DFT results

[DFT-r2SCAN] VSiC2 [P3m1], FM spin arrangement: calculated band gap = 0.0 eV
[PBE0@PBE] 4H-GeC: calculated band gap = 3.6 eV
[HSE06@PBE] B4 MgO, sheared by +3.38% between the [1-100] and [11-20] axes: calculated band gap = 5.1 eV [observed: unstrained MgO (rock-salt, Fm-3m): band gap 7.8 eV (approximate)]
[rev-vdW-DF2] Ni8GeSi3 [Imm2], at 8 GPa: calculated band gap = 0.0 eV
[DFT-r2SCAN] SnSSe [Cc], -0.8% strain applied along the [010] axis: calculated band gap = 1.9 eV [observed: SnSSe (alloy, P-3m1): band gap 1.59 eV (nanostructure, diffuse reflectance)]
[WC] Na3F2Cl [C2/m]: calculated band gap = 4.9 eV
[HSE06@PBE] yttrium tantalum oxide (YTaO4) [P2_1]: calculated band gap = 5.0 eV [observed: YTaO4 (phase not stated): optical gap 5.0 eV (luminescence excitation spectrum)]
[DFT (LDA)] ScInO3 [Cc]: calculated band gap = 2.4 eV